Simulation summary

## MgNi3C (Pm-3m)
GGA-PBEsol results
V/N: 10.7 Å³/atom

## Li₃BN₂ (#136)
r2SCAN+rVV10 results
V/N: 9.2 Å³/atom
measured: volume = 9.45 Å³/atom (diffraction)